Computed values

Crystal & Symmetry & Theory & Result & experimental value \\
\hline
Cr3Si-type Mo$_{3}$Al & - & optB88-vdW & unit-cell parameter a 4.967 angstrom & a = 4.95 Å (A15) \\
Co4Nb2O9 & P-3c1 & DFT-PBEsol & unit-cell parameter a 5.000 angstrom; c-axis length 14.139 angstrom & a = 5.168, c = 14.127 Å (corundum-type trigonal, 300 K, X-ray powder diffraction) \\